Y2Sc2InN5 (space group I4mm) (+2% biaxial strain in the (001) plane) was studied in DFT (PBE), where its volume equals 13.7 Å³ per atom.
ThNi₂H₂ (space group P6/mmm) was studied in DFT (PBEsol) (remark: without LO-TO splitting), where its top optical phonon equals 1071 cm⁻¹.
L12 FeNi₃ was studied in SCAN, where its density of states within about 0.2 eV of the Fermi level equals 0.583 states/eV per atom, its spin polarisation near the Fermi level equals -56.64 % and its largest spin moment on one atom equals 3.200 μB. In the lab, it shows an ordered moment of 2.97 μB (for Fe, neutron diffraction).
Ta4Nb4SiCN4 (space group C222) was studied in WC, where its density of states within about 0.4 eV of the Fermi level equals 0.426 states/eV per atom.
Within DFT (PBE), MgB2TiO6 (space group R-3) is found to have a volume of 9.5 Å³ per atom.
Within DFT (PBE), Zr2PbSiO8 (space group I-4) (on the lattice of Zr2GeSiO8) is found to have a calculated smallest direct gap of 2.732 eV.
4H-SiC (space group P63mc) was studied in RPBE, where its volume equals 10.7 Å³ per atom. In experiments on SiC (24-layer polytype, R3m), the volume is 10.37 Å³/atom (diffraction).
ordered Zr₀.₅Ti₀.₅N (space group P4/mmm) (+3% axial strain in the [001] direction) was studied in vdW-DF-cx, where its density of states within about 0.2 eV of the Fermi level equals 0.430 states/eV per atom, its mean Fermi velocity equals 7.123 10⁵ m/s, its energy relative to the unstrained cell equals 14.89 meV/atom and its uniaxial stress, positive in tension equals 14.03 GPa.
TaGeSi (space group I4mm) was studied in LDA (VWN), where its calculated band gap equals 0.00 eV. In experiments on TaGeSi (phase not stated), the band gap is 0 eV (metallic, no gap).
Within GFN1-xTB (tight binding), SnSi₅Ge₆ (space group C2) is found to have a calculated smallest direct gap of 0.517 eV.
Within HSE06@PBE, an ultrathin sheet of MoSeTe is found to have a calculated band gap of 1.66 eV.
Sc2TiGeO7 (space group Cmc21) was studied in rigid-ion Morse (force field) (remark: doubtful: it relaxed to a cell whose proportions differ from the given one's by over 8%; without LO-TO splitting), where its top optical phonon equals 890 cm⁻¹.